Calculated properties

r2SCAN predicts that ZnHfO3 (space group R3c) has a lattice constant a of 5.282 Å, a lattice constant c of 14.33 Å, a density of 8.399 g/cm³, a mean distance to the nearest neighbour of 2.002 Å and a mean distance from O to its 4 nearest neighbours of 2.139 Å. Experimentally, unstrained BiVO4 (I41/amd) has a volume of 14.63 Å³/atom (diffraction). r2SCAN predicts that tetragonal zircon BiVO4 (space group I41/amd) (+3% uniaxial strain along [001]) has a volume of 14 Å³/atom. SevenNet-0 (machine-learned potential) gives V5Mo3 (space group Cmmm) (remark: doubtful: it relaxed to a cell whose proportions differ from the given one's by over 8%) a volume of 14 Å³/atom. r²SCAN+rVV10+SOC gives Ti3Si4 (space group I4/mmm) (lattice fixed to that of W3Si4) a density of states within about 0.2 eV of the Fermi level of 0.779 states/eV per atom.